Simulation summary

formula & symmetry & theory & ΔH$_{f}$ [eV atom⁻¹] & observed \\
\hline
1T-molybdenum ditelluride & - & DFT (LDA) & -0.14 & MoTe2 (P21/m): formation enthalpy -84 kJ/mol (powder, 298.15 K, quoted from O'Hare and Hope) \\
ZrAu$_{5}$Sb (zirconium gold antimonide) & P4/mmm, No. 123 & mBEEF & -0.31 & - \\